crystal & space group & system & functional & remark & result & measured \\
\hline
Pb2O3 & P21/c & - & HSE06 & - & theoretical lowest direct band-gap energy E$_{dir}$ 2.172 eV & - \\
Ge$_{3}$Si$_{2}$ & #166 & (0001) in-plane biaxial strain of +3% & HSE06 & - & theoretical lowest direct band-gap energy E$_{dir}$ 0.645 eV; strain-induced change in total energy 23.28 meV/atom; average in-plane normal stress (+ tensile, − compressive) 5.422 GPa & - \\
AlAs$_{5}$Ga$_{4}$ & #44 & - & r²SCAN+D3(BJ) & - & volume per atom 22.5 Å3/atom & - \\
Al$_{2}$LaZn$_{2}$ & #139 & - & LDA & - & DOS within ~0.2 eV of E$_{F}$ 0.279 states/eV per atom & - \\
LiH2I & P21/m & - & rVV10 & doubtful & orientationally averaged effective hole mass (harmonic average) 0.721 m_0 & - \\
AgNa$_{2}$O$_{2}$Rb & #58 & - & mBJ & - & electron effective mass m* 0.99 m_0 & - \\
MoS$_{3}$Se$_{3}$W$_{2}$ & #8 & - & HSE06+D3(BJ) & doubtful & electron effective mass m* 0.55 m_0 & - \\
YPd2Al3 & P6/mmm & -1.5% biaxial strain in the (10-10) plane & r²SCAN & - & c lattice constant 4.141 angstrom; crystallographic density D$_{x}$ 6.186 g/cm3; mean nearest-neighbour distance 2.663 angstrom; min. Al–1NN distance 2.578 angstrom; maximum first-shell bond length around aluminum 2.694 angstrom; lattice strain perpendicular to the (10$\bar{1}$0) planes 1.171 % & - \\
Cu$_{2}$LaNi & #160 & - & WC & - & DOS within ~0.2 eV of E$_{F}$ 0.523 states/eV per atom; ⟨v$_{F}$⟩ 3.680 10⁵ m/s & - \\
AsAu$_{2}$Cs$_{4}$Sb & #38 & - & HSE06 & - & formation energy from the elements -0.55 eV atom⁻¹ & - \\
FeLa$_{2}$O$_{6}$Zn & #148 & pressure: 15 GPa & HSE06 & - & largest local spin magnetic moment μ$_{spin}$ 1.829 Bohr magnetons & - \\
CaPS$_{3}$ & #148 & - & SG4 & doubtful: it includes the strain energy of another functional's geometry & formation energy from the elements -0.99 eV atom⁻¹ & - \\
CsF$_{6}$GaRb$_{2}$ & #2 & - & HSE06 & doubtful: it includes the strain energy of another functional's geometry & mixing energy relative to Rb$_{3}$GaF$_{6}$ and Cs$_{3}$GaF$_{6}$ in the P$\bar{1}$ structure 16.84 meV/atom & - \\
CrMoPd$_{8}$ & #83 & - & r²SCAN+rVV10 & not the ground state & DOS within ~0.2 eV of E$_{F}$ 0.788 states/eV per atom; spin polarization ratio near the Fermi energy 16.16 %; largest local spin magnetic moment μ$_{spin}$ 3.413 Bohr magnetons & - \\
strontium carbonate & #12 & - & PBEsol & - & volume per atom 13.3 Å3/atom & SrCO3 (Pnma): volume = 12.95 Å³/atom (diffraction) \\
Co$_{2}$PdSn$_{4}$ & #166 & - & HSE06 & - & theoretical VBM–CBM gap 0.00 eV & - \\